Calculated properties

## ordered Cd0.5Hg0.5Te (space group P-4m2), aluminum on the mercury site (Al_Hg), 25% Al doping
revPBE results
computed energy separation between the highest filled and lowest empty states: 0.000 eV

## ordered Sc0.25Al0.25Ga0.5N (space group R3m), neutral gallium vacancy (V_Ga) (site 2 of 2), biaxial ε∥ = +0.8% on (0001), 32 atoms/cell
SCAN results
remark: doubtful
total magnetic moment per cell: 3 μ_B

## Ge4SSe3 (space group Pmc21)
rev-vdW-DF2 results
directionally averaged hole effective mass (harmonic mean): 0.370 m_0

## TaHfSe2Te2 (space group Pm), two-dimensional crystal, 1-layer
PBE+D3(BJ) results
mean NN distance: 2.683 Å
geometric thickness (center to center of the outermost atoms): 3.478 Å
unit-cell parameter a: 3.662 Å
unit-cell parameter b: 6.356 Å

## In2AlSc3N6 (space group Cm)
HSE results
remark: doubtful: it includes the strain energy of another functional's geometry
formation energy referenced to the Cm phases of ScInN2 and ScAlN2: 35.00 meV atom⁻¹

## CaMgF4 (space group P4/mmm), Sc substituting for Ca, 1 in 4
GGA-PBEsol results
remark: doubtful: the moment doesn't fit the electron count, so bands are partly filled on this k-mesh
total magnetic moment per cell: 0.719 μ_B
largest single-site spin moment (m_max): 0.528 μ_B

## Zn2CdTe3 (space group P3m1), copper on the zinc site (Cu_Zn) (site 1 of 2), substitution level 1/8
GGA-PBE results
ΔE_sub: 1.1 eV

## BiSbSeTe2 (space group C2/m)
LDA results
remark: doubtful: it includes the strain energy of another functional's geometry
enthalpy of formation: -0.2 eV per atom

## Sb2SeTe2 (space group R3m), two-dimensional crystal, 2L
PW91 results
conduction-band effective mass: 0.10 m_0

## W3Te5Se, two-dimensional crystal
r²SCAN results
computed bandgap: 1.2 eV

## CuPt-ordered InGaAs2 (space group R3m), (11-20) surface, 6.2 Å film
r²SCAN results
remark: doubtful: it includes the strain energy of another functional's geometry
surface energy per unit area: 0.6 J/m^2

## TaSi3C4(11-20) surface (space group P3m1), 7.8 Å thin film
GGA-PBEsol results
computed bandgap: 0.0 eV

## pyrite-type SiP2 (space group Pa-3), neutral Si vacancy, 24-atom cell, P-rich
PET-OMat-S (machine-learned potential) results
E_f: 2.5 eV

## indium monobismuthide (InBi) (space group P4/nmm)
GGA-PBEsol results
D(E) averaged from about 0.4 eV below to about 0.4 eV above EF: 0.330 states/eV per atom

## ordered MoSe0.75S1.25 (space group Cm), scandium on the molybdenum site (Sc_Mo) (site 2 of 4), 25% Sc doping
LDA results
remark: doubtful
total magnetic moment per cell: 0.002 μ_B
largest single-site spin moment (m_max): 0.001 μ_B

## NaCl-type rubidium bromide
r2SCANh results
computed maximum gap around the Fermi energy: 5.529 eV
computed energy separation between the highest filled and lowest empty states: 5.529 eV
observed: band gap 7.5 eV (at an uncertain temperature)

## FeMnV2 (space group P4/mmm), neutral iron-on-vanadium antisite (Fe_V), 32-atom supercell
GGA-PBEsol results
average outward displacement of the defect's nearest neighbors: 0.025 Å
maximum host-atom displacement: 0.057 Å

## Zn5HgSe6 (space group Pm), neutral selenium vacancy (V_Se) (site 2 of 6), 24-atom supercell
r²SCAN results
average outward displacement of the defect's nearest neighbors: -0.205 Å
maximum host-atom displacement: 0.801 Å

## ordered Mg0.2Cd0.8Se(11-20) surface (space group R3m), 6.5 Å thin film
r2SCAN+D3(BJ) results
electron affinity: 4.0 eV

## rhombohedral perovskite potassium metaniobate
r²SCAN results
computed bandgap: 2.8 eV

## ordered Mg0.5Cd0.5GeAs2 (space group I-4), neutral cadmium interstitial (Cd_i), supercell size: 32 atoms, reference: pure elements
TPSS results
remark: doubtful: it includes the strain energy of another functional's geometry
E_f: 2.0 eV

## NiCoSi4(101) surface (space group P4/mmm), 6.2 Å thin film
GGA-PBEsol results
surface energy per unit area: 1.5 J/m^2

## palladous bromide (PdBr2) (space group R-3m)
LDA (VWN) results
computed bandgap: 0.0 eV

## ordered Sn0.5Ge0.5S0.5Se0.5 (space group Pm), two-dimensional crystal, 1-layer
HSE06@PBE results
computed bandgap: 1.6 eV

## CdZn3HfSrSb4 (space group Pm)
GGA-PBEsol results
D(E) averaged from about 0.4 eV below to about 0.4 eV above EF: 0.359 states/eV per atom

## Ga2O3, (100) film, about 12 Å thick
RPBE+D3 results
electron affinity: 4.8 eV

## ordered MoS0.5Se1.5 (space group P3m1), neutral molybdenum vacancy (V_Mo) (next to 6 Se), 24-atom supercell at -1% equibiaxial strain parallel to (0001), pure elements as reservoirs
LDA results
remark: doubtful: it includes the strain energy of another functional's geometry
E_f: 5.2 eV

## B5N3As2 (space group R3m), neutral boron-on-arsenic antisite (B_As) (site 2 of 2), supercell size: 40 atoms, reference: pure elements
rSCAN results
remark: doubtful: it includes the strain energy of another functional's geometry
E_f: -2.8 eV

## LiAgF2 (space group I-42d), Zn substituting for Li, 1 in 8
MACE-MPA-0 (machine-learned potential) results
ΔE_sub: 1.6 eV

## PtZrSi(001) surface (space group Pnma), 7.5 Å thin film
rev-vdW-DF2 results
electron work function: 4.2 eV

## In7GaAs8 (space group Pm), Sn substituting for In (site 1 of 7), 7.14% Sn
LDA results
unit-cell parameter a: 7.353 Å
unit-cell parameter b: 4.260 Å
cell parameter along the c axis: 14.05 Å
mean distance between the dopant and its 4 nearest neighbours: 2.634 Å
volumetric strain based on volume per atom: 1.088 %

## orthorhombic copper germanium selenide(100) surface, 4.0 Å thin film
GGA-PBE results
computed minimum direct band gap: 0.574 eV
observed: bulk Cu2GeSe3 (Imm2): band gap 0.8 eV